DFT results

ZrIr$_2$In (Pmmm) was studied in PBEsol, where its formation energy per atom equals -0.55 eV atom⁻¹. MgV$_2$O$_6$ (C2/m) was studied in PBEsol, where its theoretical smallest valence-to-conduction band gap at the same k-point equals 2.675 eV. VGeW (I4mm) was studied in r2SCAN, where its theoretical bandgap energy equals 0.00 eV. Within LDA, CuAlI$_4$ (I$\bar{4}$) is found to have a hole eff. mass (directional harmonic avg.) of 0.706 m0. ZrPtS$_2$Te$_2$ (P3m1) was studied in r2SCAN+rVV10, where its theoretical bandgap energy equals 0.00 eV. Within PBEsol, HfPt6Ga (P4/mmm) is found to have a lowest ω$_{opt}$(Γ) (< 0 if imaginary) of 73.10 cm^-1, a phonon-limited basal-plane resistivity at room temperature of 28.27 micro-ohm cm, a ρ$_c$ (phonon-limited, 300 K) of 26.90 micro-ohm cm, an electron-phonon interaction constant lambda of 0.269 and a mean free path of electrons at room temperature of 6.983 nm. Al$_3$B$_3$As$_4$Sb$_2$ (P3m1) (under biaxial strain of -0.75% in the (0001) plane) was studied in PBEsol, where its mean atomic volume equals 19.4 A^3/atom. Within SevenNet-l3i5 (machine-learned potential), Zn$_2$Sn$_2$AsBi$_3$ (C2) is found to have a formation energy per atom of 0.01 eV atom⁻¹. NaLaVO$_4$ (P4/nmm) (ε_[001] = -1.5%, uniaxial) was studied in PBEsol (remark: not the ground state; without LO-TO splitting), where its highest phonon wavenumber at q = 0 (without LO–TO splitting) equals 890 cm^-1. Within mBJ, AgMn2InTe4 (I-42m) is found to have a largest on-site spin moment of 4.170 μ_B. Within SevenNet-0+D3(BJ) (machine-learned potential), Sr$_2$Ta$_2$O$_7$ (Cmcm) (under 15 GPa pressure) is found to have a mean atomic volume of 12.6 A^3/atom. As measured, Sr2Ta2O7 (Cmc21) at ambient pressure has a volume of 13.84 Å³/atom (diffraction). Within G0W0+BSE, ZnHfN$_2$ (P3m1) (under 5 GPa pressure) is found to have a n(589 nm) with excitonic effects of 2.891.